First-principles data

## Ta$_3$Mo$_3$N$_4$ in No. 99
DFT (PBE) results
remark: doubtful
density of states within about 0.2 eV of the Fermi level: 0.315 states/eV per atom

## B2 TiFe
DFT (PBEsol) results
density of states within about 0.2 eV of the Fermi level: 0.291 states/eV per atom
mean Fermi velocity: 4.695 10⁵ m/s

## SrVO2Se in P4/mmm
DFT (LDA) results
density of states within about 0.2 eV of the Fermi level: 0.449 states/eV per atom

## rhodium germanide in No. 194
DFT (PBE) results
density of states within about 0.2 eV of the Fermi level: 0.374 states/eV per atom
mean Fermi velocity: 7.518 10⁵ m/s
energy relative to the Pm-3m structure: -176.8 meV/atom

## Au$_2$AgInSn$_4$ in No. 10, with the lattice vectors of Au$_2$CuInSn$_4$
LAK results
density of states within about 0.2 eV of the Fermi level: 0.389 states/eV per atom

## Y$_2$Ni$_3$PCl in No. 160
optB86b-vdW results
density of states within about 0.2 eV of the Fermi level: 0.506 states/eV per atom

## Li$_2$CeYSe$_4$ in No. 12
DFT (PBEsol) results
density of states within about 0.2 eV of the Fermi level: 0.849 states/eV per atom
largest spin moment on one atom: 0.877 μB

## ordered Zr$_{0.5}$Hf$_{0.5}$GeSi in No. 5, -0.75% axial strain in the [001] direction
WC results
density of states within about 0.2 eV of the Fermi level: 0.310 states/eV per atom

## Heusler TiCo2Sn in Fm-3m
DFT (r2SCAN) results
density of states within about 0.2 eV of the Fermi level: 0.209 states/eV per atom
mean Fermi velocity: 4.531 10⁵ m/s
spin polarisation near the Fermi level: 98.88 %
largest spin moment on one atom: 1.240 μB
measured: ordered moment = 1.03 μB (for Co, Moment per Co)

## Ta4Al3Ru in Im-3m, on the lattice of Sc4Al3Ru
DFT (r2SCAN) results
density of states within about 0.2 eV of the Fermi level: 1.071 states/eV per atom
elastic constant C11: 35.38 GPa
elastic constant C12: 142.0 GPa
elastic constant C44: 7.30 GPa

## cobalt monosilicide in No. 225
DFT (PBEsol) results
density of states within about 0.2 eV of the Fermi level: 0.732 states/eV per atom
mean Fermi velocity: 4.416 10⁵ m/s
energy relative to the P213 structure: 762.0 meV/atom

## CaBe2Ge2-type SrPt$_2$As$_2$, (100) in-plane biaxial strain of -0.8%
DFT (PBEsol) results
density of states within about 0.2 eV of the Fermi level: 0.566 states/eV per atom
mean in-plane stress, positive in tension: -1.221 GPa